Compound & Symmetry & Case & Functional & Remark & Result & experiment \\
\hline
HfGeO4 & P-4m2 & - & SCAN & doubtful: it includes the strain energy of another functional's geometry & E$_{f}$ -2.6 eV per atom & - \\
Mn7Ni & Pmmm & +3% biaxial strain in the (001) plane & DFT (PBEsol) & doubtful & density of electronic states g(E) within roughly 0.2 eV on either side of the Fermi level 1.269 states/eV per atom; spin polarization near the Fermi level 8.59 %; maximum local spin moment 1.902 μ_B; elastic strain energy 12.66 meV atom⁻¹; avg. in-plane stress (+ = tension) 5.596 GPa & - \\
VZrS2Se2 & C2/m & - & r2SCAN+rVV10 & - & mean atomic volume 22 Å^3/atom & - \\
Sc2As2Se3Te3 & Pm & at 4 GPa & SevenNet-l3i5 (machine-learned potential) & - & mean atomic volume 25 Å^3/atom & - \\
Hf$_{2}$W$_{2}$C$_{3}$ & C2/m, monoclinic & fixed Hf$_{2}$Ta$_{2}$C$_{3}$ cell & SG4 & - & density of electronic states g(E) within roughly 0.2 eV on either side of the Fermi level 0.408 states/eV per atom & - \\
TaW$_{3}$S$_{5}$Te$_{3}$ & Pm, monoclinic & - & r2SCAN+D3(BJ) & - & cell length a 5.746 Å; lattice constant b 3.303 Å; c 13.30 Å; ρ$_{calc}$ 8.397 g/cm³; ⟨d$_{NN}$⟩ 2.493 Å; β angle of the conventional unit cell 92.64 degrees & - \\
CoPd & R-3m, rhombohedral & at 9 GPa & DFT (PBEsol) & - & density of electronic states g(E) within roughly 0.2 eV on either side of the Fermi level 1.030 states/eV per atom; mean Fermi velocity ⟨v$_{F}$⟩ 3.718 10⁵ m/s; spin polarization near the Fermi level -72.60 %; maximum local spin moment 1.827 μ_B & Co0.5Pd0.5 (alloy, Fm-3m) at ambient pressure: ordered moment 1.97 μB (for Co, magnetic diffuse neutron scattering) \\
CaNbB4 & P6/mmm & - & hybrid DFT (HSE06) & - & density of electronic states g(E) within roughly 0.2 eV on either side of the Fermi level 0.269 states/eV per atom & - \\
C$_{32}$H$_{34}$N$_{2}$O$_{2}$S$_{2}$ & P-1, triclinic & at 1.5 GPa & PET-OMat-S+D3(BJ) (machine-learned potential) & - & minimum optical phonon frequency ω$_{min}$ at the Γ point (imaginary modes negative) 47.79 cm⁻¹ & - \\
B$_{5}$AlSb$_{3}$As$_{3}$ & P3m1, trigonal & - & DFT (PBEsol) & - & minimum optical phonon frequency ω$_{min}$ at the Γ point (imaginary modes negative) 22.01 cm⁻¹ & - \\
HfZrTaNbSn$_{2}$ & Ama2, orthorhombic & - & PET-OMAD-S (machine-learned potential) & - & mean atomic volume 21 Å^3/atom & - \\
CuCoSn$_{4}$ & I422, tetragonal & - & optB86b-vdW & - & density of electronic states g(E) within roughly 0.2 eV on either side of the Fermi level 0.618 states/eV per atom & - \\
SbAl2NAs2 & Imm2 & - & hybrid DFT (HSE06) & - & theoretical E$_{gap}$ 0.0 eV & - \\
W$_{3}$GaC$_{2}$ & P6$_{3}$/mmc, hexagonal & under biaxial strain of -0.8% in the (0001) plane & DFT (PBEsol) & - & density of electronic states g(E) within roughly 0.4 eV on either side of the Fermi level 0.603 states/eV per atom; elastic strain energy 2.466 meV atom⁻¹; avg. in-plane stress (+ = tension) -3.591 GPa & - \\
Ge$_{4}$Si$_{3}$C & R3m, rhombohedral & under biaxial strain of +1.5% in the (11-20) plane & DFT (PBEsol) & - & mean atomic volume 19 Å^3/atom & - \\
SrNi3B & Imma & - & vdW-DF2 & - & mean atomic volume 16 Å^3/atom & - \\